Compound, Space group, Case, Theory, Remark, Highest-frequency Γ mode without LO–TO splitting [cm⁻¹], experiment
Sn2Pd, Fm-3m, +3% axial strain in the [001] direction, PBEsol, without LO-TO splitting, 142, -
Cu4AlSn, F-43m, -, PET-MAD-S 1.6 (machine-learned potential), without LO-TO splitting, 325, -
B2 ruthenium aluminide, -, under biaxial strain of +0.75% in the (110) plane, PBEsol, without LO-TO splitting, 324, -
TaZrAg, Cmme, -, r2SCAN, without LO-TO splitting, 174, -
Ga2Al3Sb2As3, Cm, -, HSE06, without LO-TO splitting, 358, -
Co3Ge, Pm-3m, -, LDA, doubtful; without LO-TO splitting, 304, -
ZnCd2BeS4, R3m, -1.2% axial strain in the [11-20] direction, r2SCAN, without LO-TO splitting, 608, -
InPd3Mg4, P4/mmm, -, PET-OMAD-S (machine-learned potential), doubtful: it relaxed to a cell whose proportions differ from the given one's by over 8%; without LO-TO splitting, 298, -
LaTeO3F, P-1, "uniaxial ε_[100] = +1%, ε_⊥ = 0", r2SCAN, without LO-TO splitting, 790, -
ZrSc2N3, Immm, -1.5% axial strain in the [010] direction, HSE06, without LO-TO splitting, 558, -
Pt2CoFe3, P4/mmm, -, PBEsol, without LO-TO splitting, 263, -
AlMg2Li3Y3La3, Imm2, -, r2SCAN, without LO-TO splitting, 290, -
zinc-blende SrO, F-43m, -, PBEsol, without LO-TO splitting, 329, SrO (Fm-3m): highest zone-centre phonon = 227 cm⁻¹ (infrared dielectric response)
PtCaN, P42/mmc, under biaxial strain of +1.5% in the (110) plane, r2SCAN, without LO-TO splitting, 878, -
Hf2TiRh, P4/mmm, on the lattice of Hf2MnRh, PET-OMat-S (machine-learned potential), without LO-TO splitting, 264, -
Al4GaAs5, Cm, -, r2SCAN, without LO-TO splitting, 375, -
RhCu2Al, I4/mmm, -, MACE-MPA-0 (machine-learned potential), without LO-TO splitting, 281, -
InAl5As3P3, P3m1, -1% biaxial strain in the (0001) plane, PET-OMAD-S (machine-learned potential), without LO-TO splitting, 448, -
CdCu2GeSeTe3, Cm, under biaxial strain of -1.5% in the (001) plane, PBEsol, without LO-TO splitting, 236, -
MgCaGe, Pnma, -, r2SCAN, without LO-TO splitting, 274, -
Au6PdLi, I4/mmm, -, PET-OMat-S (machine-learned potential), without LO-TO splitting, 323, -
Cu3AgPd2, P4/mmm, -, HSE06, without LO-TO splitting, 208, -
GaAlSc2N4, C2/m, -, r2SCAN, without LO-TO splitting, 681, -
AgZnZr, P4/nmm, -, HSE06, without LO-TO splitting, 201, -